* Rb6Ag3Cr3Se2Cl16 (space group P1), middle pair: hybrid DFT (HSE06) (remark: doubtful: the run may have ended in a false, metastable or unconverged electronic or spin state) calculated largest Eg near the Fermi energy 0.976 eV, calculated electronic gap between occupied and empty levels 0.976 eV, M_tot per cell 9 μB
* lithium hexafluoroplumbate (space group R3): WC calculated largest Eg near the Fermi energy 4.326 eV, calculated electronic gap between occupied and empty levels 3.523 eV
* bismuth oxyselenide (space group I4/mmm): PBEsol+D3 calculated largest Eg near the Fermi energy 0.352 eV, calculated electronic gap between occupied and empty levels 0.352 eV
* OsSbTe (space group P21/c), neutral Te-on-Sb antisite, 36-atom cell: DFT (r2SCAN) calculated largest Eg near the Fermi energy 0.796 eV, calculated electronic gap between occupied and empty levels 0.000 eV
* Hg2Zn3S5 (space group Cm), gold at the zinc position (site 3 of 3), on 1 of 9 sublattice sites: hybrid DFT (HSE06) calculated largest Eg near the Fermi energy 1.439 eV, calculated electronic gap between occupied and empty levels 0.000 eV
* MgZnS2 (space group Pna21), selenium at the sulfur position (site 2 of 2), on 1 of 16 sublattice sites: evGW0@r2SCAN calculated largest Eg near the Fermi energy 4.628 eV, calculated electronic gap between occupied and empty levels 4.628 eV
* α-BiSeO3Cl: DFT (PBEsol) calculated largest Eg near the Fermi energy 3.447 eV, calculated electronic gap between occupied and empty levels 3.447 eV
* MgCu2P2O8 (space group P1), arsenic at the phosphorus position (site 2 of 2), on 1 of 8 sublattice sites: B3LYP (remark: doubtful) calculated largest Eg near the Fermi energy 3.538 eV
* CsPdO6I (space group P312), neutral O vacancy, 27-atom cell: hybrid DFT (HSE06) calculated largest Eg near the Fermi energy 1.521 eV, calculated electronic gap between occupied and empty levels 1.521 eV
* lanthanum niobate (space group I41/a), cerium at the lanthanum position, dopant: Ce, 25%: DFT (PBEsol) calculated largest Eg near the Fermi energy 3.790 eV, calculated electronic gap between occupied and empty levels 0.097 eV [experimental value: undoped LaNbO4 (monoclinic fergusonite, C2/c): band gap 4.35 eV (powder, UV-vis diffuse reflectance)]
* diphosphorus trisulfide (space group Pmn21), arsenic at the phosphorus position, on 1 of 16 sublattice sites: r2SCAN+rVV10 calculated largest Eg near the Fermi energy 2.567 eV, calculated electronic gap between occupied and empty levels 2.567 eV
* BaPbZr2O6 (space group Cm), H substituting for O (site 4 of 4), 1 in 18: hybrid DFT (HSE06) calculated largest Eg near the Fermi energy 3.472 eV, calculated electronic gap between occupied and empty levels 0.000 eV
* Pb8S5Se3 (space group Cm): PBE0 calculated largest Eg near the Fermi energy 1.357 eV, calculated electronic gap between occupied and empty levels 1.357 eV
* Ca3SiO (space group Imma), palladium at the calcium position (10-fold site), on 1 of 18 sublattice sites: DFT (r2SCAN) calculated largest Eg near the Fermi energy 0.381 eV, calculated electronic gap between occupied and empty levels 0.000 eV [experimental value: undoped Ca3SiO (Imma): band gap 0.87 eV (powder, diffuse reflectance)]
* CuInSiSe4 (space group I-4), neutral vacant silicon site, calculated in a cell of 35 atoms: HISS+SOC calculated largest Eg near the Fermi energy 2.216 eV, calculated electronic gap between occupied and empty levels 2.216 eV
* In4Al4As5Sb3 (space group Cm): HISS+SOC calculated largest Eg near the Fermi energy 0.995 eV, calculated electronic gap between occupied and empty levels 0.995 eV